{"compound": "Si₃C", "space_group": "P3̄m1, trigonal", "method": "DFT-HSE06", "remark": "without LO-TO splitting", "highest zone-center phonon frequency [cm⁻¹]": 782}
{"compound": "yttrium scandium gold germanide (YScAu₂Ge₂)", "space_group": "P3m1, trigonal", "system": "(0001)-plane biaxial strain: -0.8%", "method": "PET-OMat-S (machine-learned potential)", "remark": "without LO-TO splitting", "highest zone-center phonon frequency [cm⁻¹]": 222}
{"compound": "TiF₂Cl₂", "space_group": "P2/c, monoclinic", "system": "under 4.5 GPa pressure", "method": "r²SCAN+D3(BJ)", "remark": "without LO-TO splitting", "highest zone-center phonon frequency [cm⁻¹]": 605}
{"compound": "Sr₂SCl₂", "space_group": "P3̄m1, trigonal", "system": "lattice parameters set to Ca₂SCl₂ values", "method": "rVV10", "remark": "without LO-TO splitting", "highest zone-center phonon frequency [cm⁻¹]": 273}
{"compound": "Al₂Ga₅As₄Sb₃", "space_group": "R3m, rhombohedral", "method": "DFT-r2SCAN", "remark": "without LO-TO splitting", "highest zone-center phonon frequency [cm⁻¹]": 371}
{"compound": "Ba-Au-Sn compound BaAu₂Sn₂", "space_group": "I4/mmm, tetragonal", "method": "DFT-r2SCAN", "remark": "without LO-TO splitting", "highest zone-center phonon frequency [cm⁻¹]": 136}
{"compound": "Zr6RuIn2", "space_group": "P-62m", "method": "DFT-r2SCAN", "remark": "without LO-TO splitting", "highest zone-center phonon frequency [cm⁻¹]": 200}
{"compound": "wurtzite InN", "space_group": "P63mc", "system": "+4.5% shear strain between [1-100] and [0001]", "method": "GFN1-xTB (tight binding)", "remark": "without LO-TO splitting", "highest zone-center phonon frequency [cm⁻¹]": 432, "expt.": "InN (F-43m): highest zone-centre phonon = 457 cm⁻¹ (film, Raman scattering)"}
{"compound": "SnPb₂SSe₂", "space_group": "P3̄m1, trigonal", "system": "(101̄0)-plane biaxial strain: -1%", "method": "PET-MAD-S 1.6 (machine-learned potential)", "remark": "without LO-TO splitting", "highest zone-center phonon frequency [cm⁻¹]": 197}
{"compound": "Zr₂SSeTe₂", "space_group": "P3m1, trigonal", "system": "-0.5% uniaxial deformation along [112̄0]", "method": "rVV10", "remark": "without LO-TO splitting", "highest zone-center phonon frequency [cm⁻¹]": 275}
{"compound": "NbAsP", "space_group": "C2/m, monoclinic", "method": "DFT-r2SCAN", "remark": "without LO-TO splitting", "highest zone-center phonon frequency [cm⁻¹]": 375}
{"compound": "scandium titanium aluminum nitride (Sc₂TiAlN)", "space_group": "P4/mmm, tetragonal", "method": "MACE-MPA-0 (machine-learned potential)", "remark": "without LO-TO splitting", "highest zone-center phonon frequency [cm⁻¹]": 432}